Task: estimate the r2SCAN meta-GGA result for ordered Ge0.5Si0.5O2 (space group P2_1, no. 4) (pressurized to 8 GPa).
Answer: cell volume per atom 13 Å3/atom

Q: What does r2SCAN meta-GGA give for the cesium silver manganese fluoride CsAgMnF6 (space group Imma, no. 74)?
A: The maximum local spin moment is 3.380 Bohr magnetons.

Task: estimate the HSE06@PBE result for wurtzite ZnO (space group P63mc) (-0.75% biaxial strain in the (0001) plane).
Answer: computed min. direct gap 2.448 eV
In the lab, unstrained ZnO (P63mc) shows a band gap of 3.2 eV (bulk).

Q: What does DFT (PBE) give for the manganese nickel thallium phosphide Mn12Ni9Tl2P6 (space group Fm-3m, no. 225)?
A: The maximum local spin moment is 0.000 Bohr magnetons.

Task: estimate the MACE-MPA-0 (machine-learned potential) result for Nb2CAs MAX phase.
Answer: cell volume per atom 15 Å3/atom

Q: What does DFT (PBEsol) give for bcc Fe?
A: The cell volume per atom is 11 Å3/atom.
Experiment gives Fe (Im-3m) a volume of 11.84 Å³/atom (diffraction).

Q: What does WC give for a nanosheet of Sb2SeTe2 (-1.5% uniaxial strain along the shortest lattice vector) (remark: doubtful)?
A: The VBM depth below vacuum is 4.8 eV.

Task: estimate the SCAN result for BaPb3 intermetallic (space group Pm-3m, no. 221).
Answer: DOS within ~0.4 eV of E_F 0.437 states/eV per atom

Q: What does DFT-LDA give for B2 NiAl (space group Pm-3m)?
A: The DOS within ~0.2 eV of E_F is 0.396 states/eV per atom, the Hill-averaged shear modulus G_H is 83.85 GPa, the E_VRH is 218.0 GPa, the stiffness matrix element C11 is 235.1 GPa, the stiffness matrix element C12 is 154.7 GPa and the stiffness matrix element C44 is 136.5 GPa.
When it is measured, the shear modulus is 70 GPa (single crystal, aggregate average of measured single-crystal constants), the Young's modulus is 188 GPa (polycrystal, 298 K), the C11 is 211.5 GPa (single crystal), the C12 is 137 GPa and the C44 is 112 GPa (B2, single crystal, 298 K).

Q: What does PET-MAD-S 1.6 (machine-learned potential) give for NbSi3C4 (space group P3m1, no. 156)?
A: The compression modulus is 207 GPa.

Q: What does r2SCAN meta-GGA give for V2InO4 (space group I41/amd)?
A: The net magnetization is 0.0 μ_B/atom.

Q: What does DFT (PBE) give for the titanium oxide TiO2 (space group P3_121, no. 152)?
A: The cell volume per atom is 20 Å3/atom.
Experimentally, TiO2 (P42/mnm) has a volume of 10.39 Å³/atom (diffraction).

Task: estimate the r2SCAN meta-GGA result for La4PdNiO8 (space group C2/m) (remark: not the ground state).
Answer: net magnetization 0.1 μ_B/atom

Q: What does HSEsol give for Zn3S2Te (space group P3m1, no. 156)?
A: The computed min. direct gap is 1.260 eV.

Q: What does DFT (PBE) give for Fe3Ni2 intermetallic (space group C2/m, no. 12)?
A: The DOS within ~0.2 eV of E_F is 1.045 states/eV per atom, the degree of spin polarisation around E_F is -61.47 % and the maximum local spin moment is 2.627 Bohr magnetons.
Measurements on Fe0.6Ni0.4 (alloy, Fm-3m) find an ordered moment of 2.44 μB (polycrystal, for Fe, 298 K, disordered, neutron scattering).

Q: What does DFT (PBE) give for SnGe4Si7 (space group Cm, no. 8) (+2.25% [010] uniaxial strain, lateral dimensions fixed) (remark: doubtful: the gap is so narrow that the bands may be inverted)?
A: The m_h* (harmonic average over directions) is 0.134 m₀.

Q: What does DFT (PBE) give for the potassium chloride KCl?
A: The a-axis lattice constant is 6.359 Å, the calculated density is 1.926 g/cc and the mean distance to the closest neighbouring atom is 3.179 Å.
Experiment gives it a = 6.285 Å (sylvine) and a density of 1.99 g/cm³ (300 K).

Task: estimate the MACE-MPA-0+D3(BJ) (machine-learned potential) result for ordered Sn0.5Si0.5O2 (space group C2, no. 5).
Answer: cell volume per atom 18 Å3/atom

Task: estimate the r2SCAN meta-GGA result for L12 Pt3Sn (space group Pm-3m, no. 221) ((110) biaxial strain, ε = -2.25%).
Answer: cell volume per atom 16 Å3/atom
As measured, unstrained Pt3Sn (Pm-3m) has a volume of 16.00 Å³/atom (diffraction).

Q: What does HSE06 hybrid DFT give for rutile-type FeF2 ((001) biaxial strain, ε = -1%)?
A: The net magnetization is 0.0 μ_B/atom.
Experimentally, FeF2 (amorphous) has a saturation moment per atom of 1.3 μB (film, approximate; saturated at high field, below 21 K, magnetization).

Task: estimate the DFT (PBE) result for the iron cobalt lead silicide Fe2Co4PbSi (space group R-3m, no. 166) ((0001) biaxial strain, ε = +0.5%).
Answer: computed band gap E_g 0.0 eV

Q: What does DFT (PBEsol) give for the barium chromium oxide BaCrO2 (space group P4/mmm, no. 123) ((001) in-plane biaxial strain of -3%, no out-of-plane cell relaxation)?
A: The computed band gap E_g is 0.0 eV.

Q: What does r2SCAN meta-GGA give for FeNi intermetallic (space group Pm-3m, no. 221)?
A: The net magnetization is 1.9 μ_B/atom.
Measurements on Fe0.5Ni0.5 (alloy, Fm-3m) find a saturation moment per atom of 1.65 μB (magnetisation).

Task: estimate the DFT (PBEsol) result for Na4AgF3Br2 (space group Immm, no. 71).
Answer: lowest Γ-point phonon frequency excluding acoustic modes (imaginary reported as negative) -96.89 1/cm and average high-frequency dielectric constant 2.822